First-principles data

DFT-PBEsol run on ScZr4TiGe4 (P4/m) finished: incompressibility = 129 GPa
DFT-PBEsol run on simple cubic Bi (#221) finished: incompressibility = 54 GPa [expt.: Bi (R-3m): bulk modulus 34.23 GPa (single crystal, 4.2 K, from ultrasonic pulse-echo elastic constants)]
MACE-MPA-0 (machine-learned potential) run on Ag8In3 (C2/m) finished: incompressibility = 72 GPa
DFT-r2SCAN run on MoNb4Ti (#216) finished: incompressibility = 171 GPa
PET-OMat-S (machine-learned potential) run on Cu6SnGe (P4/mmm) finished: incompressibility = 113 GPa
Stillinger-Weber (force field) run on HgZn6Se7 (R3m) finished: incompressibility = 62 GPa
PET-OMat-S (machine-learned potential) run on H6NiRb3 (#225) finished: incompressibility = 18 GPa
PET-OMat-S (machine-learned potential) run on FeRhTi4 (#123) finished: incompressibility = 151 GPa
SevenNet-l3i5 (machine-learned potential) run on InLi2Pr (#225) finished: incompressibility = 43 GPa
DFT-HSE06 run on CaCrCl6 (R-3) finished: incompressibility = 19 GPa
PET-OMat-S (machine-learned potential) run on As2CuZr2 (#194) finished: incompressibility = 120 GPa
SevenNet-l3i5 (machine-learned potential) run on wolframite-type FeO4V finished: incompressibility = 168 GPa [expt.: bulk modulus 174 GPa (high-pressure powder XRD)]